DFT results

* silicon dioxide [P6₃22]: PET-OMat-S (machine-learned potential) volume 16.2 Å³ per atom [expt.: SiO2 (P3121): volume 12.58 Å³/atom (diffraction)]
* GeOS₄Ti₃ [P6̄m2]: GGA-PBE calculated band gap 0.00 eV
* MoO₆W [P4mm]: GGA-PBE (remark: without LO-TO splitting) highest zone-center phonon frequency 990 cm⁻¹
* yttrium scandate [R3̄c], 1.5 GPa: r2SCAN meta-GGA volume 12.4 Å³ per atom